Comparing methods with experiment: volume

C7H7ClO4 (P-1)
- calculated, HSE06+D3(BJ): 10.37 Å³/atom
- calculated, PET-OMat-S+D3(BJ) (machine-learned potential): 10.07 Å³/atom
- calculated, PET-MAD-S 1.6+D3(BJ) (machine-learned potential): 10.03 Å³/atom
- experiment: 10.36 Å³/atom (120 K, diffraction)

C13H10N4O5 (C2)
- calculated, SevenNet-l3i5+D3(BJ) (machine-learned potential): 9.584 Å³/atom
- calculated, r2SCAN+D4: 9.579 Å³/atom
- calculated, rVV10: 9.603 Å³/atom
- experiment: 9.89 Å³/atom (120 K, diffraction)

Tl3VS4 (I-43m)
- calculated, GGA-PBEsol: 25.75 Å³/atom
- calculated, DFT-LDA: 24.31 Å³/atom
- calculated, GGA-PBE: 28.29 Å³/atom
- experiment: 26.41 Å³/atom (diffraction)

Na2Ba6Nb2O9(PO4)2 (P-3m1)
- calculated, r²SCAN: 14.75 Å³/atom
- calculated, HSE: 14.76 Å³/atom
- experiment: 14.69 Å³/atom (diffraction)

GdVO2(SeO3)2 (P21/m)
- calculated, r²SCAN: 13.29 Å³/atom
- experiment: 13.28 Å³/atom (293 K, diffraction)

Na3AlH6 (P21/c)
- calculated, r²SCAN: 11.16 Å³/atom
- calculated, r2SCAN+rVV10: 10.94 Å³/atom
- calculated, GGA-PBE: 11.49 Å³/atom
- experiment: 10.59 Å³/atom (diffraction)
- experiment: 11.48 Å³/atom (diffraction)

cubic perovskite CdTiO3 (Pm-3m)
- calculated, GGA-PBE: 11.73 Å³/atom
- calculated, DFT-LDA: 11.02 Å³/atom
- calculated, GGA-PBEsol: 11.33 Å³/atom
- experiment: 10.55 Å³/atom (diffraction)

clinopyroxene CaZnGe2O6 (C2/c)
- calculated, GGA-PBEsol: 11.9 Å³/atom
- calculated, r²SCAN: 11.94 Å³/atom
- calculated, HSE: 12.09 Å³/atom
- experiment: 12.01 Å³/atom (298 K, diffraction)